[r²SCAN+rVV10] Rb2Mn3S4 in Ibam: ΔE_f = -1.31 eV atom⁻¹
[DFT (PBEsol)] CaGa2 in P6/mmm: ΔE_f = -0.51 eV atom⁻¹; vs experimental value: CaGa2 (P63/mmc): formation enthalpy = -116 kJ/mol (give or take 0.05, at 298 K, by liquid-gallium solution calorimetry)
[DFT (r2SCAN)] antiperovskite Sc3InB, spin-orbit: if heavy: Allen-Dynes logarithmic average frequency ω_ln (r2SCAN, any SOC correction included) = 21.7 meV, r2SCAN London penetration depth λ_L in the clean limit, including any SOC correction = 89 nm, ξ_0 (clean limit, r2SCAN + any SOC correction) = 61 nm, relative width of the superconducting gap distribution on the Fermi surface in r2SCAN, with any spin-orbit coupling correction = 48 %, product λ⟨ω²⟩ of EPC constant and mean square phonon frequency in r2SCAN, with any SOC correction = 603 meV²
[DFT (r2SCAN)] Na2WMoO6 in Fm-3m: ΔE_f = -2.25 eV atom⁻¹
[DFT (PBEsol)] Fe4GaAl3 in Pmmm: maximum current spin polarization in any direction (electron–phonon scattering only) = 0.00 %, unsigned mean current spin polarisation with phonon scattering alone = 0.00 %, phonon-limited resistivity along the most conductive direction at 300 K = 33.08 μΩ-cm
[Boltzmann transport at a constant relaxation time (r²SCAN's bands fitted to HSE06's, with spin-orbit coupling)] Li3Hf5Co3Ni2Ge5 in C2, temperature: 600, bands: hse06, doping: 21: Seebeck coefficient at 600 K and a hole concentration of 10²¹ cm⁻³ in the constant relaxation time approximation = 200 μV K⁻¹, hole conductivity effective mass at p = 10²¹ cm⁻³ and 600 K = 2.15 mₑ, N_v*K* at 600 K for a hole density of 10²¹ cm⁻³ = 3.3, peak thermoelectric power factor (PF) for holes at 600 K with a constant relaxation time of 10 fs = 52.3 μW/(cm K²), best-axis power factor S²σ at optimal hole doping at 600 K for a relaxation time of 10 fs = 61.8 μW/(cm K²), ratio of the maximum p-type power factor along the best axis to the worst-axis power factor at the same carrier concentration and 600 K = 1.3
[Ziman's formula (on r²SCAN's electron-phonon coupling, with PBEsol's spin-orbit correction)] LiHf3N4 in Pm-3m, spin-orbit: if heavy: phonon-limited TCR at 300 K (r2SCAN, including any SOC correction) = 0.464 % per K
[r²SCANh] Au2GaAlS4 in P2/m (remark: without LO-TO splitting): maximum zone-center phonon frequency (no LO-TO splitting) = 450 cm-1
[DFT (r2SCAN)] Ta8MoGa2Sn in P42/mmc, (112) surface: surface energy per unit area = 2.10 J/m2
[hybrid DFT (HSE06)] LaMgIO6 in P312: ΔE_f = -1.88 eV atom⁻¹
[optB86b-vdW] BeRuNOF5 in P-1: volume = 13.2 Å3/atom
[r²SCAN+rVV10] CsHg2Cl5(11-1) in P21/m: surface energy per unit area = 0.25 J/m2
[DFT (r2SCAN)] CaLaMg2Au3Te2 in P4/nmm: ΔE_f = -1.03 eV atom⁻¹
[strained cells' levels (r²SCAN, without spin-orbit coupling)] ordered W0.5Mo0.5Te0.5Se1.5 in Pmn21, temperature: 600, bands: hse06, carriers: electrons, doping: 19: electron deformation potential = 1.2 eV
[r²SCAN+rVV10] Pb3Sn in P63/m: theoretical density = 10.40 g/cm^3, ΔE vs. competing phases = 60 meV atom⁻¹, cohesion energy = 3.13 eV atom⁻¹, Fermi-level density of states = 0.51 per eV per atom
[DFT (r2SCAN)] NiRh2ZrO6 in R3: magnetic moment = 0.20 Bohr magnetons per atom
[DFT (r2SCAN)] Ba2BiAlO6 in R-3m: magnetic moment = 0.00 Bohr magnetons per atom
[DFT (r2SCAN)] LiAgGe2Cl6 in Pa-3: magnetic moment = 0.00 Bohr magnetons per atom
[DFT (r2SCAN)] CuZnS2 in I-42d: spectral width of the transparent region above the lowest plasmon frequency = 0.17 eV, width of the photon-energy interval showing hyperbolic behaviour = 0.00 eV, chroma C* = 29, CIELAB L* = 30, CIE a* = 28, CIELAB b* = -6
[r²SCAN, of the electrons alone, at long wavelengths] KNaBa2Mg2Ga2Se8 in P-4: linear birefringence = 0.054, refractive index = 2.229
[DFT (r2SCAN)] Li2Y2MgHfZr3N8 in P3m1: Fermi-level density of states = 0.123 per eV per atom
[G₀W₀@r²SCAN] BaTeF6 in P212121, gap: G0W0: computed smallest direct gap from G₀W₀, neglecting the electron–hole interaction = 7.95 eV
[DFT (r2SCAN)] TbPd2PtB in P4mm: theoretical density = 12.19 g/cm^3, ΔE vs. competing phases = 33 meV atom⁻¹, Fermi-level density of states = 0.16 per eV per atom
[r²SCAN+rVV10] trifluorosulfonium tetrafluoroborate in Pnma: volume = 12.3 Å3/atom; vs experimental value: volume = 13.77 Å³/atom (diffraction)